First-principles data

We ran DFT (PBE) on TaNb3P4 (space group C2) and found that its volume is 16.0 Å³ per atom.
When CsCl-type CoAl is calculated with MACE-MPA-0 (machine-learned potential) (remark: without LO-TO splitting), the highest zone-center phonon frequency is 289 cm⁻¹.
When cubic perovskite CsCdF3 (space group Pm-3m) is calculated with DFT (PBEsol) (remark: without LO-TO splitting), the highest zone-center phonon frequency is 374 cm⁻¹.
When PdNiSi4 (space group R-3m, #166) is calculated with LAK, the calculated band gap is 0.00 eV.
When kotulskite (PdTe) (space group P63/mmc) (-0.75% biaxial strain in the (0001) plane) is calculated with MACE-MPA-0 (machine-learned potential), the energy relative to the unstrained cell is 0.743 meV/atom and the mean in-plane stress, positive in tension is -0.695 GPa.
When NbC (space group P63/mmc) is calculated with DFT (PBE) (remark: doubtful), the mean Fermi velocity is 4.287 10⁵ m/s.
When L12 YIn3 (under biaxial strain of +1.5% in the (001) plane) is calculated with PET-MAD-S 1.6 (machine-learned potential), the volume is 24.9 Å³ per atom. In the lab, unstrained YIn3 (Pm-3m) shows a volume of 24.33 Å³/atom (diffraction).
When TiAl (space group P-3m1, #164) is calculated with DFT-LDA, the density of states within about 0.2 eV of the Fermi level is 0.737 states/eV per atom and the mean Fermi velocity is 3.739 10⁵ m/s.
When InAlN2 (space group R3m, #160) ((0001) in-plane biaxial strain of +3%, no out-of-plane cell relaxation) is calculated with revPBE+D3(BJ), the mean electron effective mass is 0.12 electron masses.
When CoNiSi4 (space group R-3m) is calculated with DFT (PBEsol), the density of states within about 0.2 eV of the Fermi level is 0.180 states/eV per atom.
We ran HSEsol on RbLaSe2 (space group R-3m, #166) (fixed RbLaS2 cell) and found that its calculated smallest direct gap is 3.027 eV.
When TiNbMoC2 (space group R3m, #160) is calculated with DFT (PBEsol), the elastic constant C33 is 444.0 GPa, the elastic constant C44 is 105.2 GPa, the Drude plasma energy (mean over directions) is 4.113 eV, the Drude plasma energy (in the basal plane) is 4.121 eV, the Drude plasma energy (along c) is 4.095 eV and the resistivity times mean free path, ρλ (mean over directions) is 14.66 10⁻¹⁶ Ω m².